We ran GGA-PBEsol on vacancy-ordered double perovskite Rb2SnCl6 in Fm-3m (at 1 GPa) and found that its V/N is 26.7 Å³/atom. In experiments on Rb2SnCl6 (Fm-3m) at ambient pressure, the volume is 28.94 Å³/atom (diffraction).
We ran rigid-ion Morse (force field) on normal spinel magnesium orthotitanate in Fd3̄m and found that its V/N is 10.8 Å³/atom.
We ran GGA-PBEsol on NaNCO in R3m and found that its V/N is 14.1 Å³/atom. Experimentally, it has a volume of 13.93 Å³/atom (diffraction).
We ran Stillinger-Weber (force field) on Zn2STe in P-4m2 and found that its V/N is 24.2 Å³/atom.
When wurtzite silicon carbide (biaxially strained by -0.5% in the (101̄0) plane) is calculated with GGA-PBEsol, the V/N is 10.3 Å³/atom. In the lab, unstrained SiC (P63mc) shows a volume of 10.34 Å³/atom (diffraction).
When C15 ZrMo2 in Fd-3m is calculated with r²SCAN, the V/N is 18.2 Å³/atom. When ZrMo2 (Fd-3m) is measured, the volume is 18.36 Å³/atom (diffraction).
We ran non-SCC DFTB (tight binding) on wurtzite boron nitride (under 6 GPa) and found that its V/N is 6.2 Å³/atom. Measurements on BN (F-43m) at ambient pressure find a volume of 5.91 Å³/atom (diffraction).
When TiWN in P3m1 is calculated with WC, the V/N is 12.0 Å³/atom.
We ran PET-OMat-S (machine-learned potential) on ordered Sc₀.₅Al₀.₅N in P4/nmm (biaxially strained by +0.8% in the (001) plane) and found that its V/N is 10.3 Å³/atom.
We ran PET-OMat-S (machine-learned potential) on NbRuRhGa in P4mm and found that its V/N is 15.1 Å³/atom.
We ran PBE+D3(BJ) on cubic boron arsenide in F4̄3m (biaxially strained by +1.5% in the (001) plane) and found that its V/N is 13.9 Å³/atom. Experiment gives unstrained BAs (F-43m) a volume of 13.63 Å³/atom (diffraction).
We ran GGA-PBEsol on ordered Hf₀.₅Zr₀.₅C in I4₁/amd and found that its V/N is 12.5 Å³/atom.